When a neutral vacant tellurium site (site 3 of 4) in Td-WTe$_{2}$ (periodic cell with 24 atoms) is calculated with rev-vdW-DF2, the density of electronic states g(E) within roughly 0.4 eV on either side of the Fermi level is 0.364 states/eV per atom. We ran DFT (PBEsol) on the (110) surface of BN in F-43m (7.7 Å film) and found that its electron affinity is 4.28 eV. In experiments on BN (cubic, F-43m), the electron affinity is -0.3 eV. We ran DFT (PBE) on the (100) surface of rutile CrO2 in P42/mnm (4.4 Å film) (remark: doubtful: it includes the strain energy of another functional's geometry) and found that its surface formation energy is 0.97 J m⁻². When the (100) face of As1 In3 P2 in I-4m2 (t$_{film}$ = 6.4 Å) is calculated with PBE+D3(BJ), the electron affinity is 4.45 eV. We ran optB88-vdW on Hf4Se4Te3S in P3m1 and found that its density of electronic states g(E) within roughly 0.4 eV on either side of the Fermi level is 0.169 states/eV per atom. When a substitutional yttrium impurity at the zirconium site (site 2 of 2) in ordered Hf$_{0.25}$Zr$_{0.75}$O$_{2}$ in Pmm2 (on 1 of 6 sublattice sites) is calculated with RPBE (remark: doubtful: it includes the strain energy of another functional's geometry), the substitutional energy is 1.95 eV. When KLaTi2O6 in I-42m is calculated with MACE-MPA-0+D3(BJ) (machine-learned potential), the V/N is 11.9 Å³ per atom. When S1 Se1 Sn1 in P6$_{3}$mc is calculated with r²SCAN+D3(BJ), the V/N is 24.5 Å³ per atom. We ran DFT (r2SCAN) on a neutral vacant barium site in Au2 Ba1 in P6/mmm (periodic cell with 36 atoms) and found that its mean outward displacement of first-shell atoms from the defect site is 0.009 Å and its maximum change in position of a host atom is 0.079 Å. When the (100) face of O1 Zn1 in P4$_{2}$/mnm (t$_{film}$ = 5.5 Å) is calculated with r²SCAN+D3(BJ), the surface formation energy is 0.87 J m⁻². We ran DFT (PBEsol) on the (10-10) face of C3 Nb1 Ta2 in P-3m1 (t$_{film}$ = 10.9 Å) and found that its surface formation energy is 3.70 J m⁻². We ran DFT (PBE) on the (100) face of ordered W$_{0.5}$Mo$_{0.5}$Si$_{2}$ in C2/m (t$_{film}$ = 7.9 Å) and found that its E$_{vac}$ − E$_{F}$ is 4.48 eV. We ran DFT (PBE) on Sb substituting for W in WTaTe4 in P-6m2 (1 in 4) (remark: doubtful) and found that its density of electronic states g(E) within roughly 0.4 eV on either side of the Fermi level is 0.607 states/eV per atom. We ran PBE+D3(BJ) on Al1 As2 In4 P3 in P1 and found that its V/N is 25.7 Å³ per atom. We ran DFT (PBE) on Mg1 O6 Sn2 Zn1 in R3 and found that its ρ$_{calc}$ is 5.955 g/cm³, its mean nearest-neighbour (NN) spacing is 2.047 Å, its cell length a is 5.328 Å, its lattice parameter c is 14.40 Å, its Zn–neighbour distance averaged over the 3 closest atoms is 2.022 Å and its Mg–neighbour distance averaged over the 3 closest atoms is 2.080 Å. We ran PBEsol+D3 on SnGe in R-3m and found that its density of electronic states g(E) within roughly 0.4 eV on either side of the Fermi level is 0.071 states/eV per atom. When the (001) face of FeB-type HfSi (t$_{film}$ = 10.4 Å) is calculated with DFT (r2SCAN), the density of electronic states g(E) within roughly 0.2 eV on either side of the Fermi level is 0.559 states/eV per atom. We ran PET-MAD-S 1.6 (machine-learned potential) on W2MoSi6 in C2/m and found that its V/N is 13.3 Å³ per atom. We ran DFT (PBE) on P2-NaCoO$_{2}$ in P6$_{3}$/mmc and found that its theoretical largest energy gap near the Fermi level is 0.848 eV and its theoretical highest occupied to lowest unoccupied eigenvalue gap is 0.848 eV. When InGaTe2 in I222 is calculated with DFT (PBE), the V/N is 30.9 Å³ per atom. We ran DFT-LDA on a substitutional antimony impurity at the lead site in Li6 Pb2 Pt1 in P-62m (on 1 of 6 sublattice sites) (remark: doubtful) and found that its substitutional energy is -0.82 eV. We ran PBE+D3(BJ) on Al1 In1 S1 Se1 in Pm and found that its formation energy per atom is -0.63 eV per atom. When a substitutional cadmium impurity at the copper site in 2H-CuInO$_{2}$ in P6$_{3}$/mmc (on 1 of 8 sublattice sites) is calculated with DFT (PBEsol), the cell length a is 3.318 Å, the lattice parameter c is 11.69 Å, the mean distance between the dopant and its 2 nearest neighbours is 2.123 Å and the relative change in mean atomic volume is 1.855 %. When Hf1 O8 Ti1 V2 in Immm is calculated with WC (remark: doubtful: it includes the strain energy of another functional's geometry), the energy relative to the composition-weighted average of TiVO$_{4}$ and HfVO$_{4}$ in their Cmmm forms is 5.874 meV per atom. When a neutral vacant arsenic site (site 4 of 6) in ordered ZrAs$_{1.5}$P$_{0.5}$ in Pm (periodic cell with 24 atoms) is calculated with DFT (PBE), the mean outward displacement of first-shell atoms from the defect site is 0.006 Å and the maximum change in position of a host atom is 0.139 Å. We ran DFT (PBEsol) on Al1 Ga1 In1 N6 Sc3 in Cm (remark: doubtful) and found that its directionally averaged hole effective mass (harmonic mean) is 1.992 m_e. We ran DFT (r2SCAN) on the (100) face of F1 N1 Sr1 Zn1 in P4/nmm (t$_{film}$ = 7.3 Å) and found that its electron affinity is 3.31 eV. When ordered TiGe$_{0.5}$Si$_{1.5}$ in C222$_{1}$ is calculated with DFT (PBEsol), the density of electronic states g(E) within roughly 0.4 eV on either side of the Fermi level is 0.351 states/eV per atom. We ran DFT-LDA on C in Fd-3m and found that its V/N is 5.5 Å³ per atom. When it is measured, the volume is 5.67 Å³/atom (diffraction). We ran PBE0@PBE on the (110) surface of TlI in Fm-3m (10.1 Å film) and found that its electron affinity is 2.30 eV. As measured, TlI (Cmcm) has an electron affinity of 3 eV. We ran DFT (PBEsol) on the (11-20) surface of LuScPCl in R3m (7.6 Å film) and found that its density of electronic states g(E) within roughly 0.2 eV on either side of the Fermi level is 0.562 states/eV per atom. We ran DFT-LDA on a substitutional antimony impurity at the silicon site in ordered Sn$_{0.5}$Si$_{0.5}$O$_{2}$ in I-4 (on 1 of 5 sublattice sites) and found that its total magnetization of the cell is 0.926 Bohr magnetons and its highest spin moment of any atom is 0.163 Bohr magnetons.